At the HSE06 level, BaMg2Cu2 (space group I4/mmm) (uniaxial [001] strain of -0.75%) (remark: without LO-TO splitting) shows an ω_max(Γ) of 220 cm-1. As measured, AgGaSe2 (I-42d) at ambient pressure has a highest zone-centre phonon of 252 cm⁻¹ (by infrared spectroscopy). At the PBEsol level, chalcopyrite AgGaSe2 (space group I-42d) (at 6 GPa) (remark: without LO-TO splitting) shows an ω_max(Γ) of 273 cm-1. At the HSE06 level, Pt2AuIn (space group P4/mmm) (remark: without LO-TO splitting) shows an ω_max(Γ) of 169 cm-1. According to optB88-vdW, Y3OsZn2 (space group P4/mmm) (remark: without LO-TO splitting) has an ω_max(Γ) of 202 cm-1. According to PET-OMat-S (machine-learned potential), AuSbSe2 (space group R-3m) (remark: without LO-TO splitting) has an ω_max(Γ) of 144 cm-1. Experimentally, Li2O (Fm-3m) has a highest zone-centre phonon of 520 cm⁻¹ (antifluorite, powder, Raman spectroscopy). According to PET-OMAD-S (machine-learned potential), Li2O (space group Fm-3m) (remark: without LO-TO splitting) has an ω_max(Γ) of 536 cm-1. According to PBEsol, Rb2SCl6 (space group Fm-3m) (uniaxial [111] strain of +1%) (remark: without LO-TO splitting) has an ω_max(Γ) of 352 cm-1. As measured, unstrained BiVO4 (monoclinic fergusonite-type (scheelite-derived), C2/c) has a highest zone-centre phonon of 830 cm⁻¹ (single crystal, 300 K, Raman spectroscopy). According to r2SCAN, BVO (BiVO4) (space group C2/m) (same cell size and shape as InVO4) (remark: without LO-TO splitting) has an ω_max(Γ) of 950 cm-1. According to r2SCAN, Mg2Zn2S3Se (space group Pm) (remark: without LO-TO splitting) has an ω_max(Γ) of 355 cm-1. According to PBEsol, SrRuIrSe6 (space group P312) (remark: without LO-TO splitting) has an ω_max(Γ) of 224 cm-1. According to SevenNet-l3i5 (machine-learned potential), TaZnAl2 (space group I4/mmm) (remark: without LO-TO splitting) has an ω_max(Γ) of 337 cm-1. At the HSE06 level, Gd3RbNa2S6 (space group C2/m) (remark: without LO-TO splitting) shows an ω_max(Γ) of 276 cm-1. At the PET-OMat-S (machine-learned potential) level, Sn2SiGe3 (space group P3m1) (remark: without LO-TO splitting) shows an ω_max(Γ) of 329 cm-1. At the r2SCAN level, Ag2ZnSiO4 (space group Pc) (remark: without LO-TO splitting) shows an ω_max(Γ) of 930 cm-1. At the AM05 level, chalcopyrite ZnSnN2 (space group I-42d) (remark: without LO-TO splitting) shows an ω_max(Γ) of 626 cm-1. According to PBEsol, Na2PdClBr3 (space group Amm2) (remark: without LO-TO splitting) has an ω_max(Γ) of 314 cm-1.